First-principles data

Q: What does HSE06 hybrid DFT give for Zn7Se6Te (R3m)?
A: The computed VBM–CBM gap is 1.43 eV.

Task: estimate the DFT (PBEsol) result for Sn4GeTe5 (I4).
Answer: ΔHf -0.24 eV atom⁻¹

Task: estimate the HSE06 hybrid DFT result for tetragonal TaS2 (P42/mnm, #136).
Answer: average volume per atom 20.0 A^3/atom
Experiment gives TaS2 (Fmm2) a volume of 35.06 Å³/atom (diffraction).

Task: estimate the TASK result for orthorhombic Al2Se3 (Pna21, #33).
Answer: median energy of optical transitions 7.031 eV

Q: What does MS2 give for tetragonal BaAgAl6 (P4/mmm, #123)?
A: The D(E) averaged from about 0.2 eV below to about 0.2 eV above EF is 0.278 states/eV per atom.

Task: estimate the DFT-LDA result for Fe4AuGeC2 (P-6m2).
Answer: average volume per atom 10.5 A^3/atom

Q: What does DFT (PBEsol) give for tetragonal VCoGe (I4mm, #107)?
A: The elastic-constant Debye temperature TD is 435.8 K.

Task: estimate the r2SCAN meta-GGA result for Au8Zn2Al (C2/m) (-3% biaxial strain in the (100) plane, other dimensions held).
Answer: average nearest-neighbor distance 2.635 Å, shortest bond length from Al to its first coordination sphere 2.670 Å and longest Al bond length in the first coordination shell 3.099 Å